First-principles data

[HSE06 hybrid DFT] HfFe4Si3 (P4/mmm, #123), -3% biaxial strain in (001), no Poisson relaxation (remark: doubtful): computed direct gap Eg,dir = 0.553 eV
[DD-RSH-CAM] zinc-blende ZnSe, ε_[110] = +1.5%, uniaxial: computed direct gap Eg,dir = 2.909 eV [measured: unstrained ZnSe (F-43m): band gap 2.69 eV (direct)]
[r2SCAN meta-GGA] AlScN2 (C2/m, #12): computed direct gap Eg,dir = 2.133 eV
[M08-HX] ScBiSb2S6 (R3m, #160): computed direct gap Eg,dir = 3.352 eV
[HSE06+D3(BJ)] PtSn3S6Se2 (P3m1, #156), ε_[11-20] = +2.4%, uniaxial: computed direct gap Eg,dir = 1.967 eV
[HSE06 hybrid DFT] Sc2Na2SeTe3 (C2, #5), same cell size and shape as Na2Ga2SeTe3: computed direct gap Eg,dir = 2.885 eV
[r2SCAN meta-GGA] GaSc2Y3N6 (P4/mmm, #123), same cell size and shape as Y3Sc2InN6: computed direct gap Eg,dir = 0.657 eV
[TPSSh] AlGaB2Sb4 (Cm, #8): computed direct gap Eg,dir = 0.710 eV
[GW (G0W0@r2SCAN)] TlRhTiMg (F-43m, #216): computed direct gap Eg,dir = 1.203 eV
[HSEsol] Cu2LiNaBr4 (I222, #23) (remark: doubtful: it relaxed to a cell whose proportions differ from the given one's by over 8%): computed direct gap Eg,dir = 4.187 eV, hole conductivity effective mass (directional harmonic mean) = 0.977 m_0
[DFT-LDA] Si2CGe (I-42d), -1.5% biaxial strain in the (001) plane: computed direct gap Eg,dir = 0.525 eV
[HSE06 hybrid DFT] Bi2RbCsS4 (C2, #5), +3.6% [100]/[010] shear strain: computed direct gap Eg,dir = 2.764 eV, E(ε) − E(0) = 0.906 meV per atom, shear stress τ = 0.215 GPa
[AM05] KCs2OBr (P4/mmm, #123): computed direct gap Eg,dir = 0.586 eV
[r2SCAN meta-GGA] SnCaLa2O6 (R-3, #148), same cell size and shape as La2PbSnO6: computed direct gap Eg,dir = 4.445 eV
[M08-SO] delafossite silver indium oxide, +1.6% biaxial strain in (11-20), no Poisson relaxation: computed direct gap Eg,dir = 5.151 eV [measured: unstrained AgInO2 (3-layer polytype, R-3m): smallest direct gap 3.0 eV (powder, diffuse reflectance)]
[HSE06 hybrid DFT] In2C3N6 (C2/m, #12): computed direct gap Eg,dir = 2.917 eV